rhombohedral C7Ge2Nb6Zr3 (space group R-3m, no. 166) / r2SCAN / formation energy: -0.75 eV/atom
trigonal AlHSiSr (space group P3m1, no. 156) / r2SCAN+rVV10 / formation energy: -0.54 eV/atom
CsAlF4 (space group I41/a) / r2SCAN / formation energy: -3.58 eV/atom
monoclinic HI2Rb (space group C2/m, no. 12) / r2SCAN+rVV10 / formation energy: -0.83 eV/atom
triclinic As5BeCuGe3 (space group P1, no. 1) / r2SCAN / formation energy: -0.13 eV/atom
Ca2TiSnO6 (space group P21/c) / r2SCAN / formation energy: -2.96 eV/atom
rhombohedral C2MoTi (space group R-3m, no. 166) / r2SCAN / formation energy: -0.52 eV/atom
trigonal CaN3TaZr (space group P3m1, no. 156) / r2SCAN / formation energy: -1.57 eV/atom
CrB-type AlHf / r2SCAN / formation energy: -0.46 eV/atom; vs experiment: formation enthalpy -79.79 kJ/mol (direct synthesis calorimetry)
orthorhombic FMoNaO3 (space group Pnma, no. 62) / HSE06 / formation energy: -2.21 eV/atom
tetragonal AgI2O2W (space group I-4m2, no. 119) / r2SCAN+rVV10 / formation energy: -0.99 eV/atom
La2Zn (space group I4/mcm) / r2SCAN / formation energy: -0.18 eV/atom
Y2RhIn (space group P4/mmm) / r2SCAN / formation energy: -0.74 eV/atom
rhombohedral perovskite AlBiO3 / vdW-DF-cx / formation energy: -2.23 eV/atom
rhombohedral HPt3Y (space group R3m, no. 160) / PBEsol / formation energy: -0.82 eV/atom
cubic GePPt (space group P213, no. 198) / r2SCAN / formation energy: -0.44 eV/atom